DFT results

an estimate of Ce³⁺'s light (PBEsol ΔSCF and a learned potential's force constants) gives Ba₂AcAlO₅ in I4/mcm (remark: in a strongly distorted host) an estimated Stokes shift of the Ce³⁺ emission of 0.63 eV and an estimated PL linewidth of each Ce(III) doublet component at T = 300 K of 313 meV.

DFT-r2SCAN predicts that La₄Si₄O₅N₆ in P2₁3 has a crystallographic density Dx of 4.91 g/cm³, an energy relative to competing phases of 194 meV per atom and an atomization energy per atom of 6.30 eV/atom.

QSGW with the vertex gives monoclinic Cu2GeS3 in Cc a vertex-corrected QSGW band gap of 1.29 eV and a smallest direct gap in vertex-corrected quasiparticle self-consistent GW of 1.29 eV. As measured, it has a band gap of 1.65 eV (powder, 295 K, quantum-efficiency edge) and a band gap of 1.59 eV (exciton photoluminescence).

r2SCAN+D4 predicts that Te₃SO₁₂ in P1̄ has an atomic volume of 12.3 Å³/atom.